Simulation summary

[the study of a defect (r2SCAN+rVV10, along one configuration coordinate)] Al4AsP3 (#186), substitutional silicon on the phosphorus site: acceptor emission bandwidth at RT = 0.26 eV, HR factor of the defect = 4.7
[DFT (r2SCAN)] C15 YCo2: formation energy per atom = -0.1 eV/atom
[DFT (r2SCAN)] SmThGe2 (#38): mean energy for a set of vacant lattice sites = 1.96 eV
[r2SCAN+rVV10] Y2MgCd3As2Se4 (#8): D_calc = 5.37 g/cm3, E_hull (compound itself excluded from the hull) = 47 meV/atom, atomization energy per atom = 3.79 eV/atom
[DFT (r2SCAN)] Na2NbSbO6 (R-3), element: Na: binding energy of the most weakly bound Na atom = 5.51 eV, deinsertion voltage for the most easily removed sodium atom = 5.51 V, volume occupied by the most loosely bound sodium atom = -7.5 Å^3, M_tot(cell with one Na atom removed) − M_tot(pristine cell) = 1 μB, initial Na extraction voltage = 5.51 V
[r2SCAN+rVV10] CsSc12Ga6Te12 (#189): calculated VBM–CBM gap = 0.0 eV
[DFT (r2SCAN)] Ag3Ga3W2O12 (#230): volume = 12 Å³ per atom
[DFT (r2SCAN)] ScH2Br (#166): calculated VBM–CBM gap = 0.5 eV
[DFT (r2SCAN)] CuMg8Zn6AlSe16 (#121): net magnetization = 0.0 μ_B/atom
[DFT (r2SCAN)] Co24Pt5 (I-43m): formation energy per atom = 0.0 eV/atom
[hybrid DFT (HSE06)] SrAcAlTiO6 (#216): volume = 12 Å³ per atom
[r2SCAN+rVV10] NaZnSbSe4 (#82): volume = 28 Å³ per atom
[r2SCAN+rVV10] AgAlS2 (#115): bulk modulus B0 = 74 GPa
[DFT (r2SCAN)] Ba2AlNbO6 (#225): bulk modulus B0 = 175 GPa
[r2SCAN+D4] Sb4PoTe2 (#166): volume = 32 Å³ per atom
[hybrid DFT (HSE06)] NaSr(BF4)(SO4) (#59): net magnetization = 0.0 μ_B/atom
[r2SCANh] Mg15BeS16 (#217): volume = 22 Å³ per atom
[derived from HSE06, and from the study of a defect (r2SCAN, against HSE06's band edges, with one trapped carrier's self-interaction removed)] BaSnSi5N8 (#31), substitutional boron on the silicon site: ΔE between dopant acceptor level EA and nearest band edge = 0.72 eV
[DFT (r2SCAN)] Na8Bi3Nb5O24 (#146): bulk modulus B0 = 77 GPa
[DFT (r2SCAN)] Mo2Tc2C3 (#187), (0001) surface: surface energy = 3.3 J m-2
[hybrid DFT (HSE06)] MgZn3O4 (#215): calculated VBM–CBM gap = 3.1 eV; vs expt.: Mg0.25Zn0.75O (alloy, wurtzite, P63mc): band gap = 3.8 eV (film, 300 K, optical absorption)
[derived from HSE06, and from the study of self-trapping (r2SCAN, with the carrier's self-interaction removed), with any spin-orbit correction] Ba3Nb2O7(O2) (Cm): calculated band gap (including any spin-orbit correction) minus the self-trapped hole level depth = 2.79 eV
[DFT (r2SCAN)] Zr3SiO8 (#121): volume = 11 Å³ per atom
[r2SCAN+rVV10] LiInSe2 (I41/amd): calculated VBM–CBM gap = 0.7 eV; vs expt.: LiInSe2 (Pna21): band gap = 2.85 eV